DFT results

With PET-OMat-S+D3(BJ) (machine-learned potential), we obtain for GeS2 (space group P42/nmc) a volume of 21.6 A^3/atom. Experimentally, GeS2 (I-42d) has a volume of 22.88 Å³/atom (diffraction).
Calculations on LaSc3As2P2 (space group Cmm2) (2 + 2 superlattice) with r2SCAN yield a volume of 22.0 A^3/atom.
Calculations on Ba2Cu2BiAs (space group P-6m2) (1 + 1 superlattice) with r2SCAN yield a volume of 28.1 A^3/atom.
Calculations on ZrCr2Se (space group Cmcm) with PBEsol (remark: not the ground state; doubtful) yield a volume of 14.9 A^3/atom.
Calculations on V3Cr3Sn2 (space group R32) (1 + 1 superlattice) with r2SCAN+rVV10 yield a volume of 14.0 A^3/atom.
Calculations on Fe3Ni3C2 (space group P321) (1 + 1 superlattice) with SevenNet-l3i5 (machine-learned potential) yield a volume of 10.1 A^3/atom.
With PBEsol, we obtain for Fe6Sc2N (space group P4/mmm) a volume of 11.6 A^3/atom.
Calculations on antiperovskite Sr3SnO with r2SCAN yield a volume of 27.3 A^3/atom.
Calculations on TaMnO2F4 (space group P4/mmm) (1 + 1 superlattice) with LDA yield a volume of 14.0 A^3/atom.
With PBEsol, we obtain for W2Co5Ir5 (space group Pmma) (2 + 2 superlattice) a volume of 12.7 A^3/atom.
With PBEsol, we obtain for Al2SnBi2 (space group I4/mmm) a volume of 25.7 A^3/atom.
Calculations on GaP (space group P42/mnm) with MACE-MPA-0 (machine-learned potential) yield a volume of 21.9 A^3/atom. As measured, GaP (F-43m) has a volume of 20.24 Å³/atom (diffraction).
With PET-OMat-S (machine-learned potential), we obtain for Pd2AlGa (space group P4/mmm) (3 + 3 superlattice) a volume of 14.9 A^3/atom.
Calculations on Y3ZnN (space group Pm-3m) with PBEsol yield a volume of 21.0 A^3/atom.
Calculations on InSe (space group Pnnm) with r2SCAN yield a volume of 27.7 A^3/atom.
With HSE12, we obtain for V6PdPt (space group P-4m2) (2 + 2 superlattice) a volume of 13.5 A^3/atom.
Calculations on TiTaRuNi3 (space group R3m) with PBEsol yield a volume of 13.0 A^3/atom.
With PBEsol, we obtain for Sr2SbBr (space group R-3m) a volume of 35.4 A^3/atom.
With r2SCAN, we obtain for Hf2Rh3 (space group I4/mmm) a volume of 16.5 A^3/atom.
Calculations on Ag2InGaO4 (space group P2/m) (1 + 1 superlattice) with PBEsol yield a volume of 13.2 A^3/atom.
Calculations on Mo2SiGe3 (space group Amm2) with PBEsol yield a volume of 14.4 A^3/atom.
With r2SCAN+D3(BJ), we obtain for NbSeS (space group P3m1) (3 + 3 superlattice) a volume of 21.0 A^3/atom.
Calculations on CaCuAuSn2 (space group P2/c) (2 + 2 superlattice) with PET-MAD-S 1.6 (machine-learned potential) yield a volume of 22.8 A^3/atom.
Calculations on CrCo2In Heusler alloy with r2SCAN yield a volume of 13.2 A^3/atom.
Calculations on Ti4Fe3Ir (space group P4/mmm) with LDA yield a volume of 12.6 A^3/atom.
With PBEsol, we obtain for ErIrSi3 (space group I4mm) a volume of 16.7 A^3/atom.
With PBEsol, we obtain for K6OSeS (space group P-3m1) (2 + 2 superlattice) a volume of 27.1 A^3/atom.
With PBEsol, we obtain for Ru2Co2Cu2AlGa (space group P4mm) (2 + 2 superlattice) a volume of 12.1 A^3/atom.
Calculations on Cd2Hg2SeTe3 (space group P3m1) (4 + 4 superlattice) with PBEsol yield a volume of 32.8 A^3/atom.
With PET-OMat-S (machine-learned potential), we obtain for Ni5CuIn2 (space group R-3m) a volume of 13.2 A^3/atom.
Calculations on BaSrCoGe (space group Pm) (2 + 2 superlattice) with r2SCAN yield a volume of 33.0 A^3/atom.
Calculations on TaWRh4Ni2 (space group Amm2) (1 + 1 superlattice) with PET-OMat-S (machine-learned potential) yield a volume of 13.8 A^3/atom.